1. SnSeO5 [Pnma]: DFT (r2SCAN) formation energy -0.9 eV/atom
2. Li3CrB2O6 [P2_1/c]: PBE+U magnetic moment 0.2 μB/atom
3. Pb3Ge5S3Se5, freestanding sheet, on the lattice of Sn3Ge5S3Se5: DFT-PBE mean distance to the nearest neighbour 2.579 Å, height between the outermost atoms 8.807 Å, mean distance from the Pb site to its 3 nearest neighbours 2.834 Å
4. Ba2CaNb3O9 [Cmmm]: MACE-MPA-0 (machine-learned potential) formation energy -2.9 eV/atom
5. Cs4PtPd [R-3m]: PET-OMat-S (machine-learned potential) bulk modulus 8 GPa
6. Ba2RuNbO6 [P4/mmm], +2% uniaxial strain along [110]: DFT (r2SCAN) volume 14 Å³/atom
7. LaHfCoAu [Amm2]: MACE-MPA-0 (machine-learned potential) volume 21 Å³/atom
8. LiZrAu2 [Fm-3m], at 2 GPa: RPBE volume 18 Å³/atom
9. SiO2 [Fd-3m], +1.2% uniaxial strain along [001]: DFT-PBEsol electron effective mass 0.59 m_e [experimental value: SiO2 (amorphous): electron mass = 0.5 m_e (film, tunnelling effective mass, thermally grown thin oxide, Fowler-Nordheim tunnelling)]
10. YCr3ZnO8 [P3m1]: PBE+U volume 12 Å³/atom
11. Pt6GeSi2 [P-62m], -3% uniaxial strain along [11-20]: DFT-PBEsol volume 15 Å³/atom
12. CaAgAs [P-62m], -0.8% biaxial strain in the (0001) plane: DFT-PBE strain normal to the (0001) plane 0.565 %
13. B2 W0.5Mo0.5 [Pm-3m]: SCAN density of states within about 0.2 eV of the Fermi level 0.454 states/eV per atom, mean Fermi velocity 6.792 10⁵ m/s, Drude plasma energy (mean over directions) 7.403 eV, resistivity times mean free path, ρλ (mean over directions) 7.187 10⁻¹⁶ Ω m²
14. Ge3N4 [P31c], at 4 GPa: PET-MAD-S 1.6 (machine-learned potential) volume 12 Å³/atom
15. Cu2BiSb [P-6m2], -3% biaxial strain in the (0001) plane: BLYP density of states within about 0.2 eV of the Fermi level 0.451 states/eV per atom, mean Fermi velocity 7.871 10⁵ m/s, energy relative to the unstrained cell 12.41 meV/atom, mean in-plane stress, positive in tension -2.876 GPa
16. TaWTe8 [P422], -1.5% uniaxial strain along [001]: DFT-PBE lattice constant a 6.631 Å, lattice constant c 6.767 Å, density 7.731 g/cm³, mean distance to the nearest neighbour 2.843 Å, shortest distance from Ta to its first shell of neighbours 2.882 Å, longest distance from Ta to its first shell of neighbours 2.882 Å
17. Au2Na [Fd-3m], -0.75% uniaxial strain along [110]: PET-OMAD-S (machine-learned potential) volume 20 Å³/atom [experimental value: unstrained Au2Na (Fd-3m): volume = 20.16 Å³/atom (diffraction)]
18. BaPbHfZrO6 [Pmmm]: rSCAN calculated smallest direct gap 4.095 eV
19. Cd5HgS2Se4 [P3m1], +2.4% biaxial strain in the (0001) plane: DFT (LDA) volume 27 Å³/atom
20. IrV3O6 [R3m], -3% biaxial strain in the (0001) plane: PET-OMAD-S (machine-learned potential) volume 20 Å³/atom
21. MgPt2 [Fd-3m], on the lattice of NaPt2: revPBE calculated band gap 0.0 eV
22. Ge2Bi2Te5 [R3m]: rev-vdW-DF2 lattice constant a 4.288 Å, lattice constant c 53.95 Å, density 6.965 g/cm³, mean distance to the nearest neighbour 2.989 Å, shortest distance from Bi to its first shell of neighbours 3.053 Å, longest distance from Bi to its first shell of neighbours 3.290 Å [experimental value: Ge2Bi2Te5 (trigonal, P-3m1): density = 7.28 g/cm³ (87 K, calculated from lattice parameters)]
23. WTiRu2O8 [P2/m], -1.5% uniaxial strain along [001]: DFT-PBEsol volume 11 Å³/atom
24. PbSi2C2Sn [P3m1]: rev-vdW-DF2 density of states within about 0.2 eV of the Fermi level 0.289 states/eV per atom